DFT results

Compound  Symmetry  Theory  Result  lab value
Rb2NaTlF6  Fm-3m, No. 225  r2SCAN meta-GGA  calculated energy band gap 4.41 eV  -
LiTlBeCl6  P1  r²SCAN+rVV10  low-frequency dielectric constant 9.1  -
Hg3Sb2O6  P-31m, No. 162  r²SCAN+rVV10  density 6.34 g/cm^3; cohesion energy 3.31 eV atom⁻¹  -
geversite (PtSb2)  -  r2SCAN meta-GGA  V/N 22.9 Å3/atom  volume 22.28 Å³/atom (diffraction)
NaZn4Sb3  P6_3/mmc, No. 194  r2SCAN meta-GGA  V/N 24.8 Å3/atom  volume 24.94 Å³/atom (295 K, diffraction)
LiTaO3  Pnna  r2SCAN meta-GGA  calculated energy band gap 3.68 eV  LiTaO3 (R3c): band gap 4.7 eV
K2PtS2  Immm, No. 71  r²SCAN, of the electrons alone, at long wavelengths  optical birefringence 0.846; refraction index 2.240  -
CaInBr3  Cmcm  DD-RSH-CAM with spin-orbit coupling  calculated DD-RSH-CAM minimum direct gap minus fundamental gap 0.28 eV  -
TlBiS2  R3m, No. 160  r²SCAN with spin-orbit coupling  α_R (CBM, r2SCAN) 1.34 eV Å; fraction of the CBM spin texture along a single axis (r2SCAN) 50 %; overall weight of one spin axis in the CB-edge spin texture with the r2SCAN meta-GGA 50 %; valley splitting at the valence band maximum (r2SCAN) 0.000 meV  -
ThGa2  I4_1/amd, No. 141  r²SCAN+rVV10  width of the energy window where the principal components of Re ε differ in sign 0.00 eV; CIELAB chroma C*_ab 3; perceptual lightness L* 79; a* (CIE 1976 L*a*b*) -2; CIE b* 2; lowest of the three principal plasma energies 1.90 eV  -
KNbOCl4  C2, No. 5  r²SCAN+rVV10  total magnetic moment per atom 0.00 μB/atom  -
InSnSbO6  Cm, No. 8  r2SCAN meta-GGA  effective mass of electrons 0.27 m₀  -
Li4P2O7  P-1, No. 2  r2SCAN meta-GGA  total magnetic moment per atom 0.00 μB/atom  -
SnSb2Te  R-3m, No. 166  r²SCAN, from the optical spectrum  free-carrier plasma energy 2.54 eV  -
HgWO4  I4_1/amd, No. 141  HSE06 hybrid DFT  calculated direct band gap 4.32 eV; density 8.14 g/cm^3; energy relative to competing phases 115 meV/atom  HgWO4 (monoclinic, C2/c): density 9.212 g/cm³
MgNb2O4  Imm2, No. 44  r²SCAN, from the elastic constants  polycrystalline longitudinal sound velocity 7.61 km s⁻¹; transverse elastic wave velocity v_t of the polycrystalline material 4.56 km s⁻¹; Debye temperature (T_D) derived from the elastic tensor 665 K  -
Na2NiRuAs2  P4/nmm, No. 129  r2SCAN meta-GGA  V/N 18.5 Å3/atom  -
Ba2SeCl2  P-4m2  r²SCAN+rVV10  density 4.22 g/cm^3; energy relative to competing phases 171 meV/atom; cohesion energy 4.56 eV atom⁻¹  -
CuCd4PS3  P3m1, No. 156  HSE06 hybrid DFT  calculated direct band gap 0.15 eV; density 5.06 g/cm^3; energy relative to competing phases 18 meV/atom  -
Cs2KLuF6  Fm-3m  r²SCAN+rVV10  density 4.93 g/cm^3; energy relative to competing phases -20 meV/atom; cohesion energy 4.87 eV atom⁻¹  -
Li2CoGe  F-43m  r2SCAN meta-GGA  maximum zone-center phonon frequency without the nonanalytic correction 437 cm⁻¹; frequency of the lowest-lying optical mode 185 cm⁻¹; RMS phonon frequency 285 cm⁻¹  -
CsRh2As2  I4/mmm  r2SCAN meta-GGA  maximum zone-center phonon frequency without the nonanalytic correction 264 cm⁻¹; frequency of the lowest-lying optical mode 61 cm⁻¹; frequency ω for in-phase motion of cesium and its periodic copies 58 cm⁻¹  -
Na2SnBi  P4/mmm, No. 123  r²SCAN+rVV10  transparency bandwidth above the lowest plasmon energy 0.00 eV; width of the energy window where the principal components of Re ε differ in sign 1.17 eV; CIELAB chroma C*_ab 4; perceptual lightness L* 88; a* (CIE 1976 L*a*b*) 0.00; CIE b* -4  -
ordered Sr0.5Ca0.5O  R-3m, No. 166  r²SCAN+rVV10  ΔH_f -3.13 eV atom⁻¹  -